Calculated properties

Task: estimate the MACE-MPA-0 (machine-learned potential) result for the Ti-Zn-Sn compound TiZnSn (P63/mmc, no. 194) (with the lattice vectors of TiZnAl).
Answer: elastic modulus C44 119.9 GPa, VRH Poisson's ratio 0.304, vL (polycrystal) 6.021 km s⁻¹, S-wave velocity of the polycrystalline material 3.194 km s⁻¹ and Debye temperature ΘD from the average sound velocity 428.2 K

Task: estimate the MACE-MPA-0 (machine-learned potential) result for SnHf4BN4 (I4/m, no. 87).
Answer: heat of formation -1.2 eV/atom

Task: estimate the AK13 result for cadmium zinc mercury oxide (Cd3ZnHg2O6) (C2/c, no. 15).
Answer: electron effective mass 0.48 m_0

Task: estimate the DFT (r2SCAN) result for Sc6Lu2SbAs7 (Imm2, no. 44) (uniaxial strain ε = +1% along [010]).
Answer: longest Sb–X distance (X = first-shell neighbor) 2.903 Å and average strain perpendicular to the loading direction -0.182 %

Task: estimate the r2SCAN+SOC result for sodium rhodium sulfide (NaRhS2) (P-3m1, no. 164).
Answer: reciprocal of the direction-averaged inverse hole effective mass 1.355 m_0

Task: estimate the DFT (PBEsol) result for Mn3Ir (I4/mmm) (-1.2% biaxial strain in the (001) plane).
Answer: mean atomic volume 11 A^3/atom

Q: What does r2SCANh give for Hg2Pb3SSe4 (R3m)?
A: The theoretical lowest direct bandgap is 1.043 eV.

Task: estimate the MACE-MPA-0 (machine-learned potential) result for strontium lutetium bismuth oxide (Sr2LuBiO6) (C2/m, no. 12).
Answer: polycrystalline shear modulus in the Voigt-Reuss-Hill approximation 63.34 GPa, E_Hill 162.5 GPa, VRH Poisson's ratio 0.282, vL (polycrystal) 5.362 km s⁻¹, S-wave velocity of the polycrystalline material 2.952 km s⁻¹ and Debye temperature ΘD from the average sound velocity 397.5 K

Task: estimate the hybrid DFT (HSE06) result for tungsten aluminum indium sulfide (W2AlInS8) (C2/m, no. 12) (ordered C2/m structure with 0% unlike-atom pairs).
Answer: mean atomic volume 20 A^3/atom

Task: estimate the hybrid DFT (HSE06) result for ditungsten pentoxide (C2/c, no. 15) (-1% (001) biaxial strain).
Answer: mean atomic volume 12 A^3/atom

Q: What does hybrid DFT (HSE06) give for CaGe4O9 (C2, no. 5) (+0.5% (010) biaxial strain)?
A: The theoretical lowest direct bandgap is 5.099 eV.

Q: What does DFT (PBEsol) give for hafnium zirconium molybdenum oxide (HfZrMo4O16) (C2/m, no. 12)?
A: The mean atomic volume is 16 A^3/atom.

Q: What does r2SCAN+rVV10 give for the Ni-Sn compound Ni3Sn4 (C2/m, no. 12) (uniaxial strain ε = -2.4% along [100]) (remark: doubtful: the average over energy may be far from the value at the Fermi level itself, and can even change the other way)?
A: The density of states within about 0.2 eV of the Fermi energy is 0.387 states/eV per atom.

Task: estimate the DFT (PBEsol) result for KNaMnH6 (P4/nmm).
Answer: bulk modulus K 19 GPa

Q: What does PET-MAD-S 1.6 (machine-learned potential) give for Ca6Si2NF (Fm-3m)?
A: The mean atomic volume is 22 A^3/atom.

Task: estimate the hybrid DFT (HSE06) result for rubidium calcium rhodium fluoride (RbCaRhF6) (F-43m, no. 216).
Answer: mean atomic volume 14 A^3/atom

Task: estimate the hybrid DFT (HSE06) result for the Ba-Rh-Sn compound BaRh3Sn2 (P6/mmm, no. 191) (-3% (11-20) biaxial strain).
Answer: theoretical E_gap 0.0 eV

Task: estimate the B1WC result for potassium tin hafnium selenide (K2SnHfSe4) (Cmmm, no. 65) (ordered P2/m structure with 62% unlike-atom pairs) (remark: doubtful: it includes the strain energy of another functional's geometry).
Answer: energy difference ΔE with respect to the P2/m arrangement having 46% dissimilar-atom pairs 278.5 meV/atom

Task: estimate the DFT (r2SCAN) result for ZrP2O6H2 (P-3m1, no. 164).
Answer: theoretical E_gap 4.9 eV

Task: estimate the DFT (PBEsol) result for Heusler HfCo2Sn (Fm-3m).
Answer: mean atomic volume 15 A^3/atom
Experiment gives it a volume of 15.03 Å³/atom (diffraction).

Q: What does DFT-LDA give for the Ca-Sn-Bi compound CaSn2Bi2 (P63/mmc, no. 194)?
A: The mean atomic volume is 35 A^3/atom.

Q: What does vdW-DF-cx give for In5PAs4 (Imm2, no. 44) (+0.75% (100) biaxial strain)?
A: The E(ε) − E(0) is 1.060 meV/atom and the average in-plane stress (tensile positive) is 0.787 GPa.

Q: What does SevenNet-0 (machine-learned potential) give for the Co-Pt-Al compound CoPtAl6 (R3m, no. 160) (remark: without LO-TO splitting)?
A: The highest Γ-point phonon frequency is 422 cm-1.

Q: What does HSE06+D3(BJ) give for Sn4Se5S3 (Pm)?
A: The theoretical E_gap is 1.3 eV.